Calculated properties

Experiment gives Sm2O3 (C2/m) a volume of 14.97 Å³/atom (diffraction).
Task: estimate the HSE06 result for Sm2O3 (R-3c).
Answer: V/N 16 Å³/atom

Q: What does r²SCAN+rVV10 give for Cd2Sb3Br (C2/c)?
A: The magnetization M is 0.0 μ_B/atom.

Q: What does r2SCAN give for CaYF5 (P4/mmm)?
A: The mass per unit volume is 4.35 g/cc, the energy above the lowest-energy combination of other phases is 128 meV atom⁻¹ and the crystal binding energy relative to isolated atoms is 5.77 eV per atom.

Task: estimate the r²SCAN+U result for manganese molybdenum oxide (Mn4Mo3O13) (R3).
Answer: largest atomic magnetic moment 4.02 μ_B, μ_0M 0.00 T and E(lowest non-FM order) − E(FM) -18 meV per magnetic atom

Q: What does r2SCAN give for Na2La2O2Br5 (C2/m)?
A: The heat of formation is -2.4 eV per atom.

Task: estimate the r²SCAN+rVV10 result for Tl2C15F2 (Pm).
Answer: magnetization M 0.0 μ_B/atom

Q: What does r²SCAN+U give for VW3O6 (Pc)?
A: The V/N is 11 Å³/atom.

Q: What does r²SCAN, under hydrostatic pressure give for LiAlS2 (I-42d)?
A: The B (hydrostatic compression) is 49 GPa.

Q: What does PBE give for cesium sodium selenide (Cs2NaSe2) (I4/mmm)?
A: The heat of formation is -1.0 eV per atom.

Task: estimate the r²SCAN+rVV10 result for HgSc2Se4 (Fd-3m).
Answer: heat of formation -1.5 eV per atom

Task: estimate the r²SCAN+rVV10 result for PdTe6Cl2 (P21/c).
Answer: heat of formation -0.3 eV per atom

Task: estimate the r²SCAN+rVV10 result for GdBiI5Br (P-1).
Answer: heat of formation -1.1 eV per atom